DFT results

MS2 predicts that LiAgCl2(110) (P4/mmm) (film 13.3 angstroms in thickness) has an electron affinity of 3.26 eV.

GGA-PBEsol predicts that hexagonal La2O2S(11-20) (film 6.0 angstroms in thickness) has a surface energy of 1.00 J/m2.

HSE06@PBE gives substitutional Mo on the Sn site in HfSnS4 (I-4) (substitution level 1/5) a calculated widest gap near the Fermi level of 1.358 eV, a calculated gap between filled and empty levels of 0.532 eV, a net spin moment of the cell of 1.99 μB and a largest spin moment on one atom of 1.295 μB.

r²SCAN gives HfTaNb2N4(11-20) (P3m1) (film 6.0 angstroms in thickness) a density of states within about 0.2 eV of the Fermi level of 0.535 states/eV per atom.

GGA-PBEsol predicts that a 2D sheet of FeNiI2Br2 has a net magnetic moment of 1.00 μB/atom.

GGA-PBEsol predicts that NaLiY2Se4 (C2/m) has a bulk modulus of 43 GPa.

GGA-PBE gives the (11-20) surface of Na2TaNbO6 (R-3) (11.1 Å film) a surface energy of 0.84 J/m2.

GGA-PBE predicts that substitutional Hg on the Na site in K2NaCl3 (P-3m1) (substitution level 1/4) has a net spin moment of the cell of 0.996 μB and a largest spin moment on one atom of 0.386 μB.

r²SCAN gives W2MoSi6(100) (Fmmm) (film 6.8 angstroms in thickness) (remark: doubtful: it includes the strain energy of another functional's geometry) a surface energy of 2.38 J/m2.

SevenNet-l3i5+D3(BJ) (machine-learned potential) gives Mg2ZnO3 (P21/m) a bulk modulus of 161 GPa.

r²SCAN predicts that zinc blende AlAs (F-43m) has a lattice constant a of 5.683 Å, a density of 3.687 g/cm³, a mean distance to the nearest neighbour of 2.461 Å and a mean distance from As to its 4 nearest neighbours of 2.461 Å. When it is measured, a = 5.66 Å (zincblende, 291 K) and the density is 3.76 g/cm³ (zincblende).

GGA-PBEsol predicts that HgZnBiBr(11-20) (P3m1) (film 4.7 angstroms in thickness) (remark: doubtful: it includes the strain energy of another functional's geometry) has a surface energy of 0.16 J/m2.

PET-MAD-S 1.6 (machine-learned potential) gives Zr2Ag(001) (I4/mmm) (film 6.0 angstroms in thickness) a surface energy of 2.55 J/m2.

r²SCAN gives SrCo2As2 (I4/mmm) a density of states within about 0.2 eV of the Fermi level of 0.932 states/eV per atom.

GGA-PBEsol gives chalcopyrite AgAlS2(110) (I-42d) (film 4.0 angstroms in thickness) an electron affinity of 3.64 eV.

PBE+U gives a neutral Mn vacancy in MnNiF4 (Cmmm) (simulation box of 24 atoms) a net spin moment of the cell of 5 μB and a largest spin moment on one atom of 4.601 μB.

GGA-PBE predicts that BaSrZrPbO6 (F-43m) (remark: doubtful) has a hole mass (harmonic mean over directions) of 1.300 m_e.

vdW-DF2 gives MnSiSb2(11-20) (P3m1) (film 5.9 angstroms in thickness) a net magnetic moment of 0.25 μB/atom.

GGA-PBEsol predicts that Ta4VC5(010) (Immm) (film 8.8 angstroms in thickness) has a work function of 3.74 eV.

rVV10 predicts that a sheet of SnGeSb4Te8 (Cm) (2 layers) has a calculated band gap of 0.00 eV.

PET-MAD-S 1.6 (machine-learned potential) gives a neutral H interstitial in CaN2 (I4/mmm) (24-atom cell, N-rich) a formation energy of 0.74 eV.

HSE gives beta-SbO2 (C2/c) a calculated smallest direct gap of 3.501 eV. Measurements on SbO2 (Pna21) find a band gap of 3.26 eV (powder, UV-vis absorption at room temperature).

GGA-PBE predicts that VTaC2(10-10) (R-3m) (film 3.6 angstroms in thickness) has a surface energy of 2.69 J/m2.

GGA-PBE gives Sc3B5As8 (Pm) a calculated band gap of 0.00 eV.